[r2SCAN meta-GGA] ThIr3B2 (#191): shear elastic modulus = 137 GPa, elastic modulus (E) = 351 GPa
[r2SCAN meta-GGA] Li3MnGe4As2 (#59): shear elastic modulus = 33 GPa, elastic modulus (E) = 82 GPa
[r2SCAN meta-GGA] LaIr2Al3 (#63): shear elastic modulus = 52 GPa, elastic modulus (E) = 138 GPa
[r2SCAN meta-GGA] Sc8FeRu3Cd4 (#221): shear elastic modulus = 44 GPa, elastic modulus (E) = 115 GPa
[r2SCAN meta-GGA] Li3Y3SnF16 (#81): shear elastic modulus = 29 GPa, elastic modulus (E) = 78 GPa
[r²SCAN+rVV10] NaFeSe2 (#1): shear elastic modulus = 12 GPa, elastic modulus (E) = 33 GPa
[r2SCAN meta-GGA] W3Be4B4 (#139): shear elastic modulus = 186 GPa, elastic modulus (E) = 450 GPa
[r²SCAN+rVV10] Sc2Zr3S5 (#187): shear elastic modulus = 84 GPa, elastic modulus (E) = 208 GPa
[r²SCAN+U] Co2VO4 (#31): shear elastic modulus = 39 GPa, elastic modulus (E) = 110 GPa
[r2SCAN meta-GGA] LuFe6Co4Si2 (#71): shear elastic modulus = 75 GPa, elastic modulus (E) = 196 GPa
[r²SCAN+U] tetragonal spinel magnesium manganese(III) oxide: shear elastic modulus = 61 GPa, elastic modulus (E) = 162 GPa
[r2SCAN meta-GGA] Co3NiIn6 (#8): shear elastic modulus = 48 GPa, elastic modulus (E) = 122 GPa
[r2SCAN meta-GGA] Ti6Cr6Ge3SiSb2 (#174): shear elastic modulus = 80 GPa, elastic modulus (E) = 195 GPa
[r2SCAN meta-GGA] Zr3Co3NiSn3 (P3m1): shear elastic modulus = 76 GPa, elastic modulus (E) = 192 GPa
[r2SCAN meta-GGA] SrAg2Se2 (I41/amd): shear elastic modulus = 14 GPa, elastic modulus (E) = 38 GPa
[r2SCAN meta-GGA] B2 FeRh (Pm-3m): shear elastic modulus = 86 GPa, elastic modulus (E) = 227 GPa; vs experiment: Young's modulus 170 GPa (measured Young's modulus)
[r2SCAN meta-GGA] TcCo3 (P63/mmc): shear elastic modulus = 118 GPa, elastic modulus (E) = 301 GPa
[r2SCAN meta-GGA] dimagnesium silicate (#122): shear elastic modulus = 40 GPa, elastic modulus (E) = 99 GPa; vs experiment: Mg2SiO4 (Pnma): Young's modulus 198 GPa (296 K, from the bulk modulus and Poisson's ratio measured by Chung); Mg2SiO4 (α, olivine, Pnma): shear modulus 81.1 GPa (ultrasonic)
[r2SCAN meta-GGA] CrRh2Pt (P4/mmm): shear elastic modulus = 135 GPa, elastic modulus (E) = 340 GPa
[r²SCAN+rVV10] Nb3S4 (Pnnm): shear elastic modulus = 82 GPa, elastic modulus (E) = 201 GPa
[r2SCAN meta-GGA] pyroxene-type BiGaO3: shear elastic modulus = 44 GPa, elastic modulus (E) = 114 GPa
[r2SCAN meta-GGA] Rh3V2O10 (#136): shear elastic modulus = 94 GPa, elastic modulus (E) = 250 GPa
[r2SCAN meta-GGA] Ba2Fe3O7 (R3m): shear elastic modulus = 17 GPa, elastic modulus (E) = 45 GPa
[r2SCAN meta-GGA] Li3InP2 (#122): shear elastic modulus = 38 GPa, elastic modulus (E) = 90 GPa